wurtzite CdS (P63mc): theory against experiment

Static dielectric constant
- calculated, revPBE+D3: 9.1
- calculated, r²SCAN: 8.91
- calculated, HSE06+D3: 8.15
- calculated, HSE06: 8.66
- calculated, PBE0: 8.59
- calculated, B3LYP: 9.33
- calculated, r²SCAN+D3(BJ)-ATM: 8.746
- calculated, r²SCANh: 8.58
- calculated, revPBE: 10.3
- calculated, r²SCAN+rVV10: 8.72
- calculated, PBEsol: 9.6
- calculated, LDA: 9.46
- calculated, PBE: 10
- calculated, r²SCAN+D4: 8.759
- lab: 9.5 (single crystal, surface-wave substrate)
- lab: 8.9 (300 K)
- lab: 9.53 (300 K, for longitudinal acoustic mode)
- lab: 9.3

Transverse speed of sound
- calculated, HSE06: 1.994 km/s
- calculated, PBE+rVV10L: 1.852 km/s
- calculated, PET-OMat-S (machine-learned potential): 1.951 km/s
- calculated, r²SCAN+rVV10: 1.82 km/s
- calculated, optB88-vdW: 1.84 km/s
- calculated, PET-OMAD-S (machine-learned potential): 1.851 km/s
- calculated, r²SCAN+SOC: 1.894 km/s
- calculated, r²SCAN: 1.89 km/s
- calculated, PBE: 1.936 km/s
- calculated, MACE-MPA-0+D3(BJ) (machine-learned potential): 1.547 km/s
- calculated, LDA: 1.9 km/s
- calculated, SevenNet-0+D3(BJ) (machine-learned potential): 1.669 km/s
- calculated, SevenNet-0 (machine-learned potential): 1.72 km/s
- calculated, PBEsol: 1.893 km/s
- lab: 1800 m/s, or 1.8 km/s (hexagonal, point group 6mm, single crystal, shear mode)
- lab: 1.84 km/s (wurtzite)

C33
- calculated, BLYP: 79.7 GPa
- calculated, rVV10: 86 GPa
- calculated, PBE+D3: 86.63 GPa
- calculated, r²SCAN: 92.7 GPa
- calculated, r²SCAN+rVV10 and r²SCAN: 93.6 GPa
- calculated, PET-OMAD-S (machine-learned potential): 94.25 GPa
- calculated, OFR2: 92.3 GPa
- calculated, SCAN: 92.8 GPa
- calculated, SevenNet-l3i5 (machine-learned potential): 83.9 GPa
- calculated, PBEsol: 95.47 GPa
- calculated, PBE0: 93.9 GPa
- calculated, LDA: 103 GPa
- calculated, PBE+rVV10L: 88.88 GPa
- calculated, AM05: 85.76 GPa
- lab: 93.8 GPa (hexagonal, single crystal, constant electric field)

C12
- calculated, PBEsol: 52.71 GPa
- calculated, revPBE+D3(BJ): 52.71 GPa
- calculated, PET-OMat-S (machine-learned potential): 44.06 GPa
- calculated, HSE06: 49.6 GPa
- calculated, revTPSS: 48 GPa
- calculated, LDA: 57.7 GPa
- calculated, PBE: 45.04 GPa
- calculated, MS2: 51.6 GPa
- calculated, r²SCAN+D4: 54.2 GPa
- calculated, r²SCAN+SOC: 51.92 GPa
- calculated, PBE0: 50.3 GPa
- calculated, BLYP: 37.14 GPa
- calculated, r²SCAN: 51.91 GPa
- calculated, LAK: 47.3 GPa
- lab: 53.34 GPa
- lab: 54 GPa
- lab: 50.4 GPa (wurtzite)

Melting point
- calculated, r²SCAN: 1541 K
- lab: 1477 °C, or 1750 K
- lab: 1748 K (handbook value)

Debye temperature
- calculated, PBE: 218.4 K
- calculated, LDA+U: 221.8 K
- calculated, SevenNet-l3i5 (machine-learned potential): 205 K
- calculated, r²SCAN+SOC: 216.4 K
- calculated, Stillinger-Weber (force field): 331.9 K
- calculated, MACE-MPA-0+D3(BJ) (machine-learned potential): 177.7 K
- calculated, r²SCAN: 215.9 K
- calculated, optB88-vdW: 208.6 K
- calculated, PET-OMat-S+D3(BJ) (machine-learned potential): 209.1 K
- calculated, HSE06: 226.9 K
- calculated, r²SCAN+rVV10: 209 K
- calculated, LDA: 221.3 K
- calculated, PET-OMAD-S (machine-learned potential): 213.3 K
- calculated, PBEsol: 217.8 K
- lab: 219 K (wurtzite, 0 K)